Computed values

Ba$_{3}$ZrTi$_{2}$O$_{9}$ (#123), +1% biaxial strain in the (001) plane, other dimensions held / GGA-PBEsol / calculated band gap: 1.73 eV
NaSr2SiCl (P4mm) / HSEsol / calculated band gap: 0.00 eV
TaNbO$_{5}$ (#8), -1.5% biaxial strain in the (001) plane / r2SCAN meta-GGA / atomic volume: 17.2 A^3/atom
KLiNb$_{2}$O$_{6}$ (#146), -3% biaxial strain in the (0001) plane, other dimensions held / HSE06@PBE / calculated E$_{g}$^dir: 6.046 eV
Pd$_{4}$Ni$_{3}$ (#166), spins ferromagnetic / GGA-PBE / magnetic moment per atom: 0.50 μB per atom
YInSnMoS$_{8}$ (#119), at 4.5 GPa / GGA-PBEsol / atomic volume: 23.2 A^3/atom
ferric vanadate (FeVO$_{4}$) (#63) / DFT-LDA / atomic volume: 11.0 A^3/atom; vs lab value: volume 11.86 Å³/atom (diffraction)
anatase (titanium dioxide) / PET-MAD-S 1.6 (machine-learned potential) / atomic volume: 11.3 A^3/atom; vs lab value: volume 12.01 Å³/atom (diffraction)
CaZnO$_{2}$ (#115) / rigid-ion Morse (force field) / C$_{44}$: 19.01 GPa / Poisson's ratio (Voigt–Reuss–Hill average): 0.428 / longitudinal sound speed in the polycrystalline material: 5.103 km s⁻¹ / shear sound speed (polycrystalline): 1.813 km s⁻¹ / elastic Debye temperature θ$_{D}$: 251.1 K
TiPt$_{7}$Si$_{5}$Ge$_{3}$ (#6) / PET-OMat-S (machine-learned potential) / ΔE$_{f}$: -0.57 eV atom⁻¹
lanthanum niobate (LaNbO$_{4}$) (#115) / MACE-MPA-0 (machine-learned potential) / atomic volume: 12.8 A^3/atom; vs lab value: LaNbO4 (C2/c): volume 13.95 Å³/atom (diffraction)
Mg2H2O3, sheet, +1.5% biaxial strain in its plane / GGA-PBE / electron affinity (EA): 1.14 eV
ScCdInO4 (R3m), at 7.5 GPa / HSE06 hybrid DFT / calculated E$_{g}$^dir: 2.882 eV
magnesium thioaluminate (MgAl$_{2}$S$_{4}$) (#227) / GGA-PBE / atomic volume: 19.3 A^3/atom; vs lab value: MgAl2S4 (Pnma): volume 19.10 Å³/atom (diffraction)
CdZn$_{2}$P$_{2}$ (#111), at 15 GPa / HSE06 hybrid DFT / calculated band gap: 0.00 eV
manganese telluride (MnTe) (#194) / WC / mean carrier speed at the Fermi energy: 3.433 10⁵ m/s / largest on-site spin moment: 4.222 μ_B; vs lab value: ordered moment 4.62 μB (single crystal, for Mn, 2 K, single-crystal neutron diffraction)
HTaO$_{3}$ (#161) / PET-OMat-S (machine-learned potential) / highest Gamma-point phonon wavenumber of the calculated cell: 1266 cm-1
MoWTe4 (P-6m2) / optB86b-vdW / m$_{e}$*: 0.48 m0
Hf2Ti2VN5 (Imm2) / GGA-PBEsol / DOS near E$_{F}$ (about ±0.2 eV): 0.509 states/eV per atom / spin polarization P close to the Fermi level: 6.23 %
NiAgIn (#156) / revPBE / DOS near E$_{F}$ (about ±0.4 eV): 0.566 states/eV per atom
Lu3Fe2Si3 (Cmcm) / GGA-PBE / largest on-site spin moment: 0.000 μ_B
Sb$_{4}$S$_{3}$Te$_{3}$ (#12) / PBE+D3(BJ) / shortest S–X distance (X in the first shell): 2.598 Å / longest S–X distance (X = first-shell neighbor): 3.100 Å
Ba$_{2}$SrTi$_{3}$O$_{9}$ (#65), +0.5% biaxial strain in the (001) plane / GGA-PBEsol / atomic volume: 12.4 A^3/atom
GaAlPSb (#17) / optB88-vdW (remark: doubtful: it includes the strain energy of another functional's geometry) / energy relative to the ordered Pmm2 structure: -0.175 meV/atom